Simulation summary

V2CAs (P63/mmc) | PBE | total magnetic moment per atom: 0.00 μB/atom
cubic BePt (Pm-3m, #221) | r2SCAN | total magnetic moment per atom: 0.00 μB/atom
rhombohedral CdLuNaTe3 (R3m, #160) | HSE06 | total magnetic moment per atom: 0.00 μB/atom
orthorhombic BiAuK2 (Cmcm, #63) | PBE | total magnetic moment per atom: 0.00 μB/atom
hexagonal ordered TiI1.5Cl1.5 (P-62m, #189) | r²SCAN+U | total magnetic moment per atom: 0.00 μB/atom
tetragonal CdLa2Sb4 (P-4m2, #115) | r2SCAN | total magnetic moment per atom: 0.00 μB/atom
trigonal Ti5Cl4 (P3m1, #156) | r²SCAN+D4 | total magnetic moment per atom: 0.04 μB/atom
orthorhombic Th3Y3O4Te10 (Amm2, #38) | r²SCAN+rVV10 | total magnetic moment per atom: 0.00 μB/atom
Cs6V2Cl7F5 (P4/mmm) | r²SCAN+U (remark: the magnetic order is undecided) | total magnetic moment per atom: 0.00 μB/atom
orthorhombic Fe2RbF6 (Imma, #74) | PBE | total magnetic moment per atom: 0.00 μB/atom
tetragonal EuLaOF3 (P4/nmm, #129) | r2SCAN (remark: the magnetic order is undecided) | total magnetic moment per atom: 1.17 μB/atom
URhGe (P-62m) | r2SCAN | total magnetic moment per atom: 0.75 μB/atom [measured: URhGe (Pnma): saturation moment per atom 0.1357 μB (single crystal, 2 K, SQUID magnetometry)]
monoclinic chlorine oxide trifluoride (ClOF3) (P2_1/c, #14) | r²SCAN+rVV10 | total magnetic moment per atom: 0.00 μB/atom
tetragonal MnZr2H6 (I4/mmm, #139) | r2SCAN | total magnetic moment per atom: 0.00 μB/atom
hexagonal Ga3Ir2Sc3 (P-6m2, #187) | PBE | total magnetic moment per atom: 0.00 μB/atom
orthorhombic ZnLu2SrO5 (Cmcm, #63) | r2SCAN | total magnetic moment per atom: 0.00 μB/atom
cubic VCsBr3 (Pm-3m, #221) | r²SCAN+rVV10 | total magnetic moment per atom: 0.00 μB/atom
triclinic AlNi2KO6 (P1, #1) | r²SCAN+rVV10 | total magnetic moment per atom: 0.00 μB/atom
rhombohedral Ti2Mg2Sc2LiC (R-3m, #166) | r2SCAN | total magnetic moment per atom: 0.20 μB/atom
rhombohedral RaPoF6 (R-3m, #166) | r2SCAN | total magnetic moment per atom: 0.00 μB/atom
Y9Cu (P4/mmm) | r2SCAN | total magnetic moment per atom: 0.13 μB/atom
tetragonal Bi2TlBa5 (I4/mcm, #140) | r2SCAN | total magnetic moment per atom: 0.00 μB/atom
monoclinic Ni20Fe2Mn3Sc5 (C2, #5) | r2SCAN | total magnetic moment per atom: 0.87 μB/atom
tetragonal Ru4Mo2HoGe2 (P4/mmm, #123) | PBE (remark: 4f moments left out) | total magnetic moment per atom: 0.00 μB/atom